1. GeBi4Se7 (P-3m1): DFT-LDA calculated largest energy gap near the Fermi level 0.300 eV, calculated ε(lowest unoccupied) − ε(highest occupied) 0.300 eV
2. Ti4Ni3PtGe4 (P-43m): SevenNet-0 (machine-learned potential) formation energy -0.72 eV atom⁻¹
3. LiFeO3 (R-3), neutral lithium-on-iron antisite (Li_Fe), 40-atom cell: r2SCAN meta-GGA mean radial displacement of the defect's first coordination shell (positive outward) 0.181 Å, maximum host-atom displacement 0.276 Å
4. HgGaTeI (P3m1), two-dimensional structure, 3 layers: HSE06+D3 calculated E_g (direct) 1.197 eV, reciprocal of the direction-averaged inverse hole effective mass 3.492 mₑ
5. MnNi2Al3 (P4/mmm), Tl substituting for Al (13-fold site), 1 in 12: rev-vdW-DF2 near-Fermi-level density of states (DOS, window half-width ≈ 0.4 eV) 0.494 states/eV per atom, near-E_F spin polarization -5.55 %, total magnetic moment per cell 9.617 Bohr magnetons, highest spin magnetic moment among all atomic sites 2.480 Bohr magnetons
6. V3WAl2C2 (P3m1), neutral tungsten-on-aluminum antisite (W_Al) (next to 6 Al and 6 V), 32-atom cell: r2SCAN+SOC near-Fermi-level density of states (DOS, window half-width ≈ 0.4 eV) 0.554 states/eV per atom
7. Ruddlesden-Popper Ba2SnO4 (I4/mmm), germanium atom occupying an oxygen lattice site (Ge_O) (next to 1 Sn), 1 in 20: HSE06 hybrid DFT substitutional energy 7.50 eV
8. Co3Si(100) (Pmmn), 7.9 Å film: HSEsol calculated bandgap energy 0.00 eV; vs measured: bulk Co3Si (phase not stated): band gap = 0 eV (metallic, no gap)
9. Pb4SnSe4Te (Cm): HSE06 hybrid DFT calculated largest energy gap near the Fermi level 0.667 eV, calculated ε(lowest unoccupied) − ε(highest occupied) 0.667 eV; vs measured: Pb4SnSe4Te (alloy, Fm-3m): band gap = 0.14 eV (300 K, handbook value)
10. PdIn2 (Fm-3m), (111) surface, 18.3 Å film: r2SCAN+D3(BJ) (remark: doubtful) near-Fermi-level density of states (DOS, window half-width ≈ 0.2 eV) 0.395 states/eV per atom
11. CaSc2Pt3 (P4/mmm), silver atom occupying a platinum lattice site (Ag_Pt) (14-fold site), 1 in 12: r2SCAN meta-GGA near-Fermi-level density of states (DOS, window half-width ≈ 0.4 eV) 0.503 states/eV per atom
12. L12 FePt3 (Pm-3m): TM (remark: not the ground state) near-Fermi-level density of states (DOS, window half-width ≈ 0.4 eV) 0.976 states/eV per atom, near-E_F spin polarization -37.03 %, highest spin magnetic moment among all atomic sites 3.268 Bohr magnetons; vs measured: ordered moment = 3.3 μB (Cu3Au type, for Fe, atomically ordered, neutron diffraction)
13. MnNiSn (F-43m), cobalt atom occupying a nickel lattice site (Co_Ni), 1 in 8: DFT (PBEsol) unit cell dimension a 5.779 Å, average distance from the dopant site to its 8 nearest neighbors 2.487 Å, per-atom volume change ΔV/V_0 -0.240 %
14. SnSi2 (P2/m), neutral interstitial tin (Sn_i), 24-atom cell, Si-rich: r2SCAN+rVV10 (remark: doubtful: it includes the strain energy of another functional's geometry) ΔE_f 2.36 eV
15. HfAuZn4 (P6/mmm): r2SCAN meta-GGA formation energy -0.24 eV atom⁻¹
16. TiRh2(001) (Pnma), 15.6 Å film: DFT-LDA near-Fermi-level density of states (DOS, window half-width ≈ 0.2 eV) 0.687 states/eV per atom
17. Mg3Cd2ZnTe6 (P-4m2), bismuth atom occupying a tellurium lattice site (Bi_Te) (site 2 of 3), 1 in 24: HSE06 hybrid DFT calculated ε(lowest unoccupied) − ε(highest occupied) 0.000 eV
18. Rb2ReI6(111) (Fm-3m), 6.5 Å film: DFT (PBEsol) (remark: not the ground state) electron affinity (EA) 4.52 eV
19. YNpSb2 (P4/mmm): MS1 average volume per atom 29.5 Å^3/atom
20. Bi2STeI2 (Pm), two-dimensional structure, 1 layer: DFT-LDA (remark: doubtful: it includes the strain energy of another functional's geometry) formation energy -0.48 eV atom⁻¹
21. AgInBi(110) (F-43m), 7.2 Å film: HSE03 (remark: doubtful) near-Fermi-level density of states (DOS, window half-width ≈ 0.2 eV) 0.468 states/eV per atom
22. Cu2HgSiS4 (Pmn21), Sn substituting for S (site 1 of 3), 1 in 16: r2SCAN+rVV10+SOC (remark: doubtful: it includes the strain energy of another functional's geometry) substitutional energy 2.61 eV
23. Ti6CSb2 (Fm-3m): SOGGA (remark: doubtful: it includes the strain energy of another functional's geometry) formation energy -0.57 eV atom⁻¹
24. AuAg5(110) (P4/mmm), 8.1 Å film: EAM (force field) surface energy γ 0.99 J/m2
25. ordered Cs2MgPbAs0.5P1.5 (Fmm2): HSE06 hybrid DFT near-Fermi-level density of states (DOS, window half-width ≈ 0.4 eV) 0.163 states/eV per atom
26. Sn3Ge5Si4 (Pm): GFN1-xTB (tight binding) polycrystalline shear modulus in the Voigt-Reuss-Hill approximation 29.85 GPa, Young's modulus (Voigt–Reuss–Hill average) 78.12 GPa, Voigt-Reuss-Hill Poisson ratio ν_VRH 0.308, empirical-model Hv 4.508 GPa
27. InGa4NAs4 (R3m), (11-20) surface, 5.9 Å film: HSE06 hybrid DFT calculated bandgap energy 1.26 eV
28. YTa2Ni9 (R-3m), neutral missing tantalum atom (v_Ta), 36-atom cell: HSE06 hybrid DFT near-Fermi-level density of states (DOS, window half-width ≈ 0.4 eV) 0.627 states/eV per atom
29. Sr3Pb2Nb4O15 (P3m1): HSE06 hybrid DFT formation energy -2.70 eV atom⁻¹
30. Ta3Mo4 (R-3m): DFT (PBEsol) (remark: without LO-TO splitting) highest optical phonon frequency at Γ 242 cm⁻¹
31. ScCo4Al8 (I4/mmm), neutral missing cobalt atom (v_Co), 26-atom cell, from the pure elements: DFT (PBEsol) (remark: doubtful: it relaxed to a cell whose proportions differ from the given one's by over 8%) ΔE_f 1.82 eV
32. ZrGeSiN4 (I212121): r2SCAN meta-GGA unit cell dimension a 6.029 Å, cell parameter along the b axis 7.076 Å, lattice constant c 7.343 Å